1. Rh2CuGa4 in R3m, no spin: r²SCAN E$_f$ -0.47 eV atom⁻¹
2. CoNi$_2$Bi$_2$S$_2$ in C2/m: r2SCAN+rVV10 E$_f$ -0.27 eV atom⁻¹
3. Al$_2$AsSCl in Pmm2: r2SCAN+rVV10 E$_f$ -0.92 eV atom⁻¹
4. Bi$_2$MgO$_4$ in C2/m: r²SCAN E$_f$ -1.72 eV atom⁻¹
5. Nb$_8$W$_5$Ir$_3$ in Pmmm: r²SCAN E$_f$ -0.28 eV atom⁻¹
6. RhPdAuIn2 in Amm2: r2SCAN+rVV10 E$_f$ -0.41 eV atom⁻¹
7. wolframite nickel(II) tungstate: r²SCAN E$_f$ -1.99 eV atom⁻¹ [experiment: formation enthalpy = -270.9 kcal/mol (298 K)]
8. AgNiO$_2$ (silver nickel oxide) in Cm: r²SCAN E$_f$ -0.71 eV atom⁻¹
9. ZrZnGa$_2$ in I4/mmm: r²SCAN E$_f$ -0.47 eV atom⁻¹
10. MgSeO$_4$·2H$_2$O in R3: r²SCAN E$_f$ -1.29 eV atom⁻¹
11. NiSn$_6$O$_8$ in Fm-3m: r²SCAN E$_f$ -1.36 eV atom⁻¹
12. Cu$_2$TiF$_6$ in P4$_2$/mnm: r²SCAN E$_f$ -2.52 eV atom⁻¹
13. B20 cobalt monosilicide in P2$_1$3: r2SCAN+rVV10 E$_f$ -0.50 eV atom⁻¹ [experiment: formation enthalpy = -100 kJ/mol (298 K)]
14. LaNd$_3$Ga$_4$O$_{12}$ in Pm: r²SCAN E$_f$ -2.94 eV atom⁻¹
15. MgZr7Al6 in P-6m2: r²SCAN E$_f$ -0.44 eV atom⁻¹
16. ZrTaGa$_4$ in C2/m: r²SCAN E$_f$ -0.40 eV atom⁻¹
17. pyrophanite (manganese(II) titanate): r2SCAN+U E$_f$ -2.84 eV atom⁻¹ [experiment: formation enthalpy = -1358.6 kJ/mol (pyrophanite, 298.15 K)]
18. Fe$_6$B$_5$C in Amm2: r²SCAN E$_f$ -0.10 eV atom⁻¹
19. Mg$_2$MnO$_4$ in P4$_1$22: r2SCANh E$_f$ -2.60 eV atom⁻¹
20. MnCo$_6$Ir$_2$ in P-31m: r²SCAN E$_f$ 0.01 eV atom⁻¹
21. NaCl-type magnesium selenide: DFT-LDA E$_f$ -1.29 eV atom⁻¹ [experiment: formation enthalpy = -293 kJ/mol, or -1.52 eV/atom (powder, tabulated experimental enthalpy)]
22. monoclinic ordered Rb0.25K0.75Cu3Se2 in Pm, #6: r²SCAN E$_f$ -0.52 eV atom⁻¹
23. MgAl$_2$SnP$_4$ in I-4: r²SCAN E$_f$ -0.57 eV atom⁻¹
24. Ag2MoO4 in Cmcm: r2SCAN+rVV10 E$_f$ -1.30 eV atom⁻¹ [experiment: Ag2MoO4 (Fd-3m): formation enthalpy = -838.2 kJ/mol (powder, 298.15 K, solution calorimetry)]
25. CaGa$_4$ in I4/mmm: r²SCAN E$_f$ -0.42 eV atom⁻¹
26. Li$_2$Sr$_3$B$_{26}$ in Cmmm: r²SCAN E$_f$ -0.39 eV atom⁻¹
27. La$_2$ZnO$_4$ in I4/mmm: HSE E$_f$ -2.87 eV atom⁻¹
28. Na$_2$BiSbSe$_4$ in Imma: r2SCAN+rVV10 E$_f$ -0.79 eV atom⁻¹
29. Ni$_{17}$CuSn$_4$Se$_4$ in P4mm: r²SCAN E$_f$ -0.18 eV atom⁻¹
30. InAlN2 in P1: r2SCAN+rVV10 E$_f$ -0.87 eV atom⁻¹
31. FePd (iron palladium) in P2/m: r²SCAN E$_f$ -0.07 eV atom⁻¹
32. Cs$_5$Ir$_{14}$O$_{28}$ in P-6: r²SCAN E$_f$ -0.92 eV atom⁻¹